Simulation summary

We ran HSE06 on SnLi2GeSe2S2 (Fmm2, No. 42) and found that its volume per atom is 22.9 Å³/atom.
When AlGaPBi (Cc) is calculated with PET-MAD-S 1.6 (machine-learned potential), the volume per atom is 25.5 Å³/atom.
When LiRbO (P4/nmm, No. 129) is calculated with PBEsol (remark: doubtful), the volume per atom is 16.7 Å³/atom. In experiments on LiRbO (Pnma), the volume is 17.11 Å³/atom (diffraction).
When Ir2Si (Fm-3m, No. 225) is calculated with MACE-MPA-0 (machine-learned potential), the volume per atom is 15.1 Å³/atom.